Simulation summary

Cl3PbRb (space group Pm-3m, No. 221), at 2 GPa by PBEsol => volume 32.8 Å³ per atom
Pt2Si (space group P63/mmc, No. 194), at 20 GPa by rSCAN => volume 13.7 Å³ per atom [observed: Pt2Si (I4/mmm) at ambient pressure: volume = 15.49 Å³/atom (diffraction)]
O4PbW (space group Pnna, No. 52) by PBEsol => volume 14.0 Å³ per atom [observed: O4PbW (I41/a): volume = 14.91 Å³/atom (1 K, diffraction)]
O6Si2Ti (space group C2, No. 5), -1% biaxial strain in the (100) plane by PET-OMAD-S (machine-learned potential) => volume 14.6 Å³ per atom
IrPtW2 (space group Pmm2, No. 25) by PBEsol => volume 14.9 Å³ per atom
alpha-PbO2-type GeO2 by rigid-ion Morse (force field) => volume 9.3 Å³ per atom [observed: GeO2 (P42/mnm): volume = 9.26 Å³/atom (diffraction)]
CdPbS2 (space group P4/mmm), at 2 GPa by PBEsol+D3(BJ) => volume 21.3 Å³ per atom
rock-salt HfN (space group Fm-3m) by PBEsol => volume 11.3 Å³ per atom [observed: volume = 11.53 Å³/atom (diffraction)]